DFT results

InEuN (space group Cmcm, orthorhombic) by r2SCAN meta-GGA => formation energy from the elements -0.76 eV per atom
CsCl-type AgSc by r2SCAN meta-GGA => formation energy from the elements -0.27 eV per atom [measured: formation enthalpy -52.5 kJ/mol, or -0.272 eV/atom]
SnHg2Se4 (space group I-4, tetragonal) by r2SCAN+rVV10 => formation energy from the elements -0.32 eV per atom
LaIn2Bi (space group P4/mmm) by r2SCAN+rVV10 => formation energy from the elements -0.63 eV per atom
CsNb3O8 (space group P21/m) by r2SCAN meta-GGA => formation energy from the elements -2.80 eV per atom
Cd7Si8BiAs4P12 (space group P1) by r2SCANh => formation energy from the elements -0.20 eV per atom
ordered V3As0.2P12.8 (space group C2, monoclinic) by r2SCAN meta-GGA => formation energy from the elements -0.39 eV per atom
GaSiO3 (space group P1) by r2SCAN meta-GGA => formation energy from the elements -2.41 eV per atom
wittichenite-type Cu3SbS3 by r2SCAN+rVV10 => formation energy from the elements -0.27 eV per atom [measured: Cu3SbS3 (P21/c): formation enthalpy -219 kJ/mol, or -0.3243 eV/atom (powder, 298 K, EMF with a Cu+ solid electrolyte)]
monoclinic vanadium dioxide (space group P2_1/c, monoclinic) by r2SCAN+U => formation energy from the elements -2.46 eV per atom [measured: formation enthalpy -717.6 kJ/mol (alpha, monoclinic, 298 K)]
Sr4Sb2O (space group I4mm, tetragonal) by r2SCAN+rVV10 => formation energy from the elements -1.84 eV per atom
Sc4PdO8 (space group Cmmm, orthorhombic) by r2SCAN+U+rVV10 => formation energy from the elements -2.66 eV per atom
Re2Zr4N (space group Fd-3m, cubic) by r2SCAN meta-GGA => formation energy from the elements -0.73 eV per atom
Ru3Ge (space group P4/mmm, tetragonal) by r2SCAN meta-GGA => formation energy from the elements 0.04 eV per atom
GaAuCd2Te2S2 (space group Cm, monoclinic) by r2SCAN+rVV10 => formation energy from the elements -0.38 eV per atom
LaTiSb3 (space group Pbcm) by r2SCAN+rVV10 => formation energy from the elements -0.89 eV per atom